Calculated properties

Task: estimate the r²SCAN+rVV10 result for K3AuCd2Sn2 in C2/m.
Answer: theoretical least direct gap 0.31 eV

Task: estimate the DFT (r2SCAN) result for ordered BaHf0.875Ti0.125O3 in No. 12.
Answer: magnetic moment 0.00 μB/atom

Task: estimate the r²SCAN+rVV10 result for Sr3PbO4 in No. 221.
Answer: volume 17.1 Å³/atom

Q: What does r²SCAN+rVV10 give for Sr2AgPH2 in No. 194?
A: The volume is 20.2 Å³/atom.

Task: estimate the r²SCAN+rVV10 result for AuOCl in P21/c.
Answer: volume 19.0 Å³/atom
In the lab, AuOCl (R-3) shows a volume of 18.98 Å³/atom (diffraction).

Task: estimate the hybrid DFT (HSE06) result for LuSI in Pmmn.
Answer: theoretical band gap 3.48 eV

Q: What does DFT (r2SCAN) give for CaGaCl3 in No. 161?
A: The volume is 29.2 Å³/atom.

Q: What does DFT (r2SCAN) give for thorium oxytelluride in No. 129?
A: The density is 8.52 g/cm³, the energy above competing phases is -92 meV/atom and the cohesive energy is 6.58 eV/atom.
As measured, it has a density of 9.72 g/cm³ (PbFCl type, X-ray density, X-ray diffraction).

Task: estimate the DFT (r2SCAN) result for MgCu2CdSb2 in P-4m2.
Answer: volume 20.4 Å³/atom

Q: What does DFT (PBEsol) give for La4GeC4 in Cc?
A: The density is 6.50 g/cm³ and the states at Fermi level is 0.65 per eV per atom.

Task: estimate the DFT (PBEsol) result for Na2SrHgSb2 in No. 156.
Answer: magnetic moment 0.00 μB/atom

Q: What does hybrid DFT (HSE06) give for NaTiVO5 in Cc?
A: The theoretical band gap is 4.06 eV.

Q: What does DFT (r2SCAN) give for kesterite-type CZTS?
A: The formation energy is -0.57 eV/atom.
In the lab, it shows a formation enthalpy of -468 kJ/mol (at 298 K, by reaction calorimetry from simple sulphides).

Q: What does r²SCAN+D4 give for Cu2UO2Cl4 in No. 87?
A: The formation energy is -1.65 eV/atom.

Task: estimate the G0W0 from r²SCAN (with r²SCAN's spin-orbit coupling added) result for Cs2RhTlH6 in No. 225.
Answer: theoretical least direct gap by G0W0 with spin-orbit coupling 2.60 eV and theoretical excess of the least direct gap over the band gap by G0W0 with spin-orbit coupling 0.14 eV

Q: What does hybrid DFT (HSE06) give for SrMg2Se3 in No. 36?
A: The theoretical band gap is 3.27 eV.

Q: What does DD-r²SCANH with spin-orbit coupling give for NaAg3O2 in Ibam?
A: The excess of the least direct gap over the band gap by DD-r2SCANH is 0.00 eV.

Q: What does hybrid DFT (HSE06) give for Cs3K2ThP3 in No. 12?
A: The theoretical band gap is 1.54 eV.

Q: What does DFT (r2SCAN) give for yttrium phosphate in No. 63?
A: The formation energy is -3.28 eV/atom.

Task: estimate the r²SCAN, of the electrons alone, at long wavelengths result for lithium metavanadate in No. 161.
Answer: refractive index 2.330 and birefringence 0.289

Task: estimate the DFT (r2SCAN) result for BaSiH in No. 63.
Answer: volume 23.9 Å³/atom

Q: What does DFT (r2SCAN) give for Li5BaCu3 in No. 191?
A: The volume is 23.1 Å³/atom.

Task: estimate the r²SCAN+rVV10 result for silver nitrate in No. 15.
Answer: theoretical least direct gap 2.50 eV

Task: estimate the r²SCAN+rVV10 result for thallium bismuth selenide in No. 166 (remark: without LO-TO splitting).
Answer: highest zone-center phonon 150 cm-1